First-principles data

Crystal, Symmetry, System, Functional, Calculated band gap [eV], experiment
Al5 As3 In1 Sb3, P3m1, -, sX-LDA, 0.7, -
Al1 Ga2 N2 P1, P3m1, biaxially strained by +2% in the (112̄0) plane, HSE06, 0.0, -
thallium fluoride, P4/nmm, -, LMBJ, 3.6, -
MgHgTe2, Pmn21, at 1 GPa, HISS, 1.7, -
B1 Ga2 P3, P3m1, biaxially strained by -0.75% in the (0001) plane, PBEsol+D3(BJ), 0.8, -
Au1 Cl3 Rb4, Pm3̄m, -, r²SCAN, 3.9, -
BaCaC2O6, P21/m, -, B1WC, 6.5, -
Ga1 N2 Y1, R3m, -, r²SCAN, 1.7, -
PdPtSn2S8, P-1, "+3.6% biaxial strain in the (100) plane, other dimensions held", PBEsol+DMFT, 0.6, -
B6 Hf1 Ti2, P6/mmm, fixed HfZr₂B₆ cell, r²SCAN, 0.0, -
Au2 Ba1 Pd1, R3̄m, -, PBEsol, 0.0, -
Se1 Zr2, P6₃/mmc, +1.5% biaxial (112̄0) strain at constant perpendicular cell length, TM, 0.0, -
tantalum disilicide, Fddd, sheared by +2.25% between the [100] and [001] axes, r²SCAN, 0.0, "unstrained TaSi2 (P6422): band gap 0 eV (a metal, no gap)"
bismuth sulfide, C2/c, -, OFR2, 1.1, "Bi2S3 (orthorhombic, Pnma): band gap 1.3 eV"
Cu4 In1 Sc1, F4̄3m, "+2.4% uniaxial deformation along [001], cell otherwise fixed", PBEsol, 0.0, -
anti-ThCr2Si2-type La₂BiO₂, -, biaxially strained by -1.6% in the (001) plane, HSE06, 0.0, -
Ge1 Sc2 Se1, P6₃/mmc, -, HSE06, 0.0, -
Al1 As1 Ga1 N1, P222₁, biaxially strained by -1% in the (010) plane, OFR2, 0.0, -
cadmium thioaluminate, R3̄m, fixed MgAl₂S₄ cell, HSE06+D3(BJ), 2.3, "unstrained CdAl2S4 (I-4): band gap 3.94 eV (single crystal, 85 K, transmittance and reflectance)"
LuZr4, I4/m, on the lattice of ScZr4, HSE06, 0.0, -
I1 Na1 Pb1 Se1, R3m, -, PBE0, 3.3, -
Bi1 K1 Na2 O4, I4̄2m, -, PBEsol, 1.6, -
As1 Ga2 In2 P2 Sb1, P2, P = 2 GPa, r²SCAN, 0.4, -
Mn3Ga2Al, Cmmm, -, PBEsol+SOC, 0.0, -
I2 O2 Pb2 Sr1, C2/m, biaxially strained by +3% in the (001) plane, HSE06, 3.3, -
Mn1 Ni1, P4/mmm, fixed MnCu cell, PBEsol, 0.0, "unstrained Mn1 Ni1 (L1_0, P4/mmm): band gap 0 eV (a metal, no gap)"
scheelite zirconium germanate, -, -, LDA, 3.9, -
CaPt6B2, P6/mmm, -, HSE12s, 0.0, -
Br4 Cs1 Cu2 Li1, I222, -1% [100] uniaxial strain, r²SCAN, 2.6, -
Ca2 Ge1 Mg2 Si1, Pmc2₁, fixed Sr₂Mg₂SiGe cell, HSE06, 0.4, -
NbRu2, I4/mmm, -, HISS+SOC, 0.0, -
Cs1 Na1 O2 Zn1, C2/c, -, r²SCAN, 2.9, -